Calculated properties

Cs₂Hg₃F₈ (C2/m) by r²SCAN → EFG V_zz (Cs) -5.84 ×10²¹ V/m², (V_xx − V_yy)/V_zz at the Cs site 0.78, absolute value of the nuclear quadrupole coupling constant of cesium 0.484 MHz, position of the highest-frequency peak in the cesium NQR spectrum 0.097 MHz
Zr₆Tl₂H (Fm3̄m) by r²SCAN → EFG V_zz (Zr) -6.62 ×10²¹ V/m², (V_xx − V_yy)/V_zz at the Zr site 0.00, absolute value of the nuclear quadrupole coupling constant of zirconium 28.2 MHz, position of the highest-frequency peak in the zirconium NQR spectrum 8.45 MHz, EFG V_zz (Tl) 0.00 ×10²¹ V/m², EFG V_zz (H) 0.00 ×10²¹ V/m²
Bi₂Ge₃O₉ (P6₃/m) by r²SCAN → EFG V_zz (Bi) -54.2 ×10²¹ V/m², (V_xx − V_yy)/V_zz at the Bi site 0.00, absolute value of the nuclear quadrupole coupling constant of bismuth 553 MHz, position of the highest-frequency peak in the bismuth NQR spectrum 92.2 MHz, EFG V_zz (Ge) 6.85 ×10²¹ V/m², (V_xx − V_yy)/V_zz at the Ge site 0.60 [lab value: quadrupole coupling = 618.82 MHz (for Bi, for ²⁰⁹Bi, at 77 K, by nuclear quadrupole resonance, on a powder)]
Rb₂WCl₆ (C2/m) by r²SCAN+U+rVV10 → EFG V_zz (Rb) 0.61 ×10²¹ V/m², (V_xx − V_yy)/V_zz at the Rb site 0.13, absolute value of the nuclear quadrupole coupling constant of rubidium 1.96 MHz, position of the highest-frequency peak in the rubidium NQR spectrum 0.985 MHz, EFG V_zz (W) 29.9 ×10²¹ V/m², (V_xx − V_yy)/V_zz at the W site 0.46
InGaTiF6 (C2) by r²SCAN+U → EFG V_zz (In) 9.33 ×10²¹ V/m², (V_xx − V_yy)/V_zz at the In site 0.55, absolute value of the nuclear quadrupole coupling constant of indium 174 MHz, position of the highest-frequency peak in the indium NQR spectrum 28.3 MHz, EFG V_zz (Ga) -7.51 ×10²¹ V/m², (V_xx − V_yy)/V_zz at the Ga site 0.30
Sc4Cu2In5 (P2/m) by r²SCAN → EFG V_zz (Cu) -3.66 ×10²¹ V/m², (V_xx − V_yy)/V_zz at the Cu site 0.32, absolute value of the nuclear quadrupole coupling constant of copper 19.5 MHz, position of the highest-frequency peak in the copper NQR spectrum 9.91 MHz
elpasolite cesium lithium yttrium bromide by r²SCAN+rVV10 → EFG V_zz (Cs) 0.00 ×10²¹ V/m², EFG V_zz (Li) 0.00 ×10²¹ V/m², EFG V_zz (Y) 0.00 ×10²¹ V/m², EFG V_zz (Br) 10.0 ×10²¹ V/m², (V_xx − V_yy)/V_zz at the Br site 0.00, absolute value of the nuclear quadrupole coupling constant of bromine 74.8 MHz
AgPuBr₆ (C2/m) by r²SCAN+rVV10 → EFG V_zz (Ag) -4.61 ×10²¹ V/m², (V_xx − V_yy)/V_zz at the Ag site 0.29
ScSnTe₃ (P2₁/m) by r²SCAN+rVV10 → EFG V_zz (Sc) 0.29 ×10²¹ V/m², (V_xx − V_yy)/V_zz at the Sc site 0.13, absolute value of the nuclear quadrupole coupling constant of scandium 1.54 MHz, position of the highest-frequency peak in the scandium NQR spectrum 0.329 MHz, EFG V_zz (Sn) 3.86 ×10²¹ V/m², (V_xx − V_yy)/V_zz at the Sn site 0.06
SrYCuS₃ (Pnma) by r²SCAN → EFG V_zz (Cu) -1.14 ×10²¹ V/m², (V_xx − V_yy)/V_zz at the Cu site 0.66, absolute value of the nuclear quadrupole coupling constant of copper 6.04 MHz, position of the highest-frequency peak in the copper NQR spectrum 3.23 MHz
K₅TiCl₈ (Cmmm) by r²SCAN+U+rVV10 → EFG V_zz (Ti) 8.43 ×10²¹ V/m², (V_xx − V_yy)/V_zz at the Ti site 0.33, absolute value of the nuclear quadrupole coupling constant of titanium 50.4 MHz, position of the highest-frequency peak in the titanium NQR spectrum 10.7 MHz
Ce₃ONSe₂ (C2/m) by r²SCAN → EFG V_zz (O) -1.32 ×10²¹ V/m², (V_xx − V_yy)/V_zz at the O site 0.53, absolute value of the nuclear quadrupole coupling constant of oxygen 0.815 MHz, position of the highest-frequency peak in the oxygen NQR spectrum 0.233 MHz, EFG V_zz (N) -0.96 ×10²¹ V/m², (V_xx − V_yy)/V_zz at the N site 0.15
dipotassium sodium citrate (P1̄) by r²SCAN+rVV10 → EFG V_zz (Na) -0.39 ×10²¹ V/m², (V_xx − V_yy)/V_zz at the Na site 0.82, absolute value of the nuclear quadrupole coupling constant of sodium 0.980 MHz, position of the highest-frequency peak in the sodium NQR spectrum 0.542 MHz
ScMgRh₂Ga₂ (P3̄m1) by r²SCAN → EFG V_zz (Sc) -0.55 ×10²¹ V/m², (V_xx − V_yy)/V_zz at the Sc site 0.00, absolute value of the nuclear quadrupole coupling constant of scandium 2.92 MHz, position of the highest-frequency peak in the scandium NQR spectrum 0.627 MHz, EFG V_zz (Mg) 1.36 ×10²¹ V/m², (V_xx − V_yy)/V_zz at the Mg site 0.00
NaFe₂Mo₃O₁₂ (P1̄) by r²SCAN+U → EFG V_zz (Na) -1.12 ×10²¹ V/m², (V_xx − V_yy)/V_zz at the Na site 0.78, absolute value of the nuclear quadrupole coupling constant of sodium 2.82 MHz, position of the highest-frequency peak in the sodium NQR spectrum 1.55 MHz
vanadium diantimonide (C2/m) by r²SCAN → EFG V_zz (V) -3.13 ×10²¹ V/m², (V_xx − V_yy)/V_zz at the V site 0.40, absolute value of the nuclear quadrupole coupling constant of vanadium 3.94 MHz, position of the highest-frequency peak in the vanadium NQR spectrum 0.830 MHz
TlRu(SO4)2 (R-3) by r²SCAN → EFG V_zz (Tl) 6.89 ×10²¹ V/m², (V_xx − V_yy)/V_zz at the Tl site 0.00, EFG V_zz (Ru) 17.9 ×10²¹ V/m², (V_xx − V_yy)/V_zz at the Ru site 0.00, absolute value of the nuclear quadrupole coupling constant of ruthenium 199 MHz, position of the highest-frequency peak in the ruthenium NQR spectrum 59.7 MHz
Ca₃MgNi₂ (C2/m) by r²SCAN+rVV10 → EFG V_zz (Mg) -1.92 ×10²¹ V/m², (V_xx − V_yy)/V_zz at the Mg site 0.55, absolute value of the nuclear quadrupole coupling constant of magnesium 9.24 MHz, position of the highest-frequency peak in the magnesium NQR spectrum 2.63 MHz
Cs₃La(AsO₄)₂ (P3̄m1) by r²SCAN → EFG V_zz (La) 5.49 ×10²¹ V/m², (V_xx − V_yy)/V_zz at the La site 0.00, absolute value of the nuclear quadrupole coupling constant of lanthanum 27.4 MHz, position of the highest-frequency peak in the lanthanum NQR spectrum 5.86 MHz, EFG V_zz (As) -5.91 ×10²¹ V/m², (V_xx − V_yy)/V_zz at the As site 0.00
FeTiSbO₆ (P3̄1c) by r²SCAN+U → EFG V_zz (Fe) 0.012 ×10²¹ V/m², (V_xx − V_yy)/V_zz at the Fe site 0.00, EFG V_zz (Ti) 2.18 ×10²¹ V/m², (V_xx − V_yy)/V_zz at the Ti site 0.00, absolute value of the nuclear quadrupole coupling constant of titanium 13.0 MHz, position of the highest-frequency peak in the titanium NQR spectrum 2.79 MHz
TaRuGa (P6̄2m) by r²SCAN → EFG V_zz (Ta) 8.38 ×10²¹ V/m², (V_xx − V_yy)/V_zz at the Ta site 0.41, absolute value of the nuclear quadrupole coupling constant of tantalum 642 MHz, position of the highest-frequency peak in the tantalum NQR spectrum 135 MHz, EFG V_zz (Ga) 7.18 ×10²¹ V/m², (V_xx − V_yy)/V_zz at the Ga site 0.06
Ta₄BP (P4/mcc) by r²SCAN → EFG V_zz (Ta) -10.8 ×10²¹ V/m², (V_xx − V_yy)/V_zz at the Ta site 0.63, absolute value of the nuclear quadrupole coupling constant of tantalum 827 MHz, position of the highest-frequency peak in the tantalum NQR spectrum 170 MHz, EFG V_zz (B) 1.22 ×10²¹ V/m², (V_xx − V_yy)/V_zz at the B site 0.00
CsMnI₂Cl (P4/mmm) by r²SCAN+U+rVV10 → EFG V_zz (Cs) -0.27 ×10²¹ V/m², (V_xx − V_yy)/V_zz at the Cs site 0.00, absolute value of the nuclear quadrupole coupling constant of cesium 0.022 MHz, position of the highest-frequency peak in the cesium NQR spectrum 0.005 MHz, EFG V_zz (Mn) -2.91 ×10²¹ V/m², (V_xx − V_yy)/V_zz at the Mn site 0.00
Fr₂Li₂P₂Se₆ (C2/m) by r²SCAN+rVV10 → EFG V_zz (P) 0.34 ×10²¹ V/m², (V_xx − V_yy)/V_zz at the P site 0.21
EuScO₃ (Pnma) by r²SCAN → EFG V_zz (Sc) 1.17 ×10²¹ V/m², (V_xx − V_yy)/V_zz at the Sc site 0.12, absolute value of the nuclear quadrupole coupling constant of scandium 6.23 MHz, position of the highest-frequency peak in the scandium NQR spectrum 1.33 MHz
NaCa₂ScCl₈ (P2/m) by r²SCAN+rVV10 → EFG V_zz (Na) -0.78 ×10²¹ V/m², (V_xx − V_yy)/V_zz at the Na site 0.70, absolute value of the nuclear quadrupole coupling constant of sodium 1.97 MHz, position of the highest-frequency peak in the sodium NQR spectrum 1.06 MHz, EFG V_zz (Ca) -0.82 ×10²¹ V/m², (V_xx − V_yy)/V_zz at the Ca site 0.80
TlICl₄ (Fddd) by r²SCAN+rVV10 → EFG V_zz (Tl) -4.60 ×10²¹ V/m², (V_xx − V_yy)/V_zz at the Tl site 0.17, EFG V_zz (I) -185 ×10²¹ V/m², (V_xx − V_yy)/V_zz at the I site 0.01, absolute value of the nuclear quadrupole coupling constant of iodine 3075 MHz, position of the highest-frequency peak in the iodine NQR spectrum 923 MHz
Na2ZnRh2O6 (C2/m) by r²SCAN → EFG V_zz (Na) -0.86 ×10²¹ V/m², (V_xx − V_yy)/V_zz at the Na site 0.31, absolute value of the nuclear quadrupole coupling constant of sodium 2.17 MHz, position of the highest-frequency peak in the sodium NQR spectrum 1.10 MHz, EFG V_zz (Zn) -5.48 ×10²¹ V/m², (V_xx − V_yy)/V_zz at the Zn site 0.61
Fe₂VSe₄ (Cm) by r²SCAN+rVV10 → EFG V_zz (V) -3.80 ×10²¹ V/m², (V_xx − V_yy)/V_zz at the V site 0.35, absolute value of the nuclear quadrupole coupling constant of vanadium 4.77 MHz, position of the highest-frequency peak in the vanadium NQR spectrum 1.01 MHz
AgScS2 (R-3m) by r²SCAN → EFG V_zz (S) 5.41 ×10²¹ V/m², (V_xx − V_yy)/V_zz at the S site 0.00, absolute value of the nuclear quadrupole coupling constant of sulfur 9.08 MHz, position of the highest-frequency peak in the sulfur NQR spectrum 4.54 MHz
Nb₂WS₆ (C2/m) by r²SCAN+rVV10 → EFG V_zz (W) -21.0 ×10²¹ V/m², (V_xx − V_yy)/V_zz at the W site 0.43, EFG V_zz (Nb) -6.14 ×10²¹ V/m², (V_xx − V_yy)/V_zz at the Nb site 0.21, absolute value of the nuclear quadrupole coupling constant of niobium 47.5 MHz, position of the highest-frequency peak in the niobium NQR spectrum 7.89 MHz
LaAg₃Ti₄O₁₂ (Im3̄) by r²SCAN → EFG V_zz (Ag) 1.77 ×10²¹ V/m², (V_xx − V_yy)/V_zz at the Ag site 0.79, EFG V_zz (La) 0.00 ×10²¹ V/m², EFG V_zz (Ti) -1.70 ×10²¹ V/m², (V_xx − V_yy)/V_zz at the Ti site 0.00, absolute value of the nuclear quadrupole coupling constant of titanium 10.2 MHz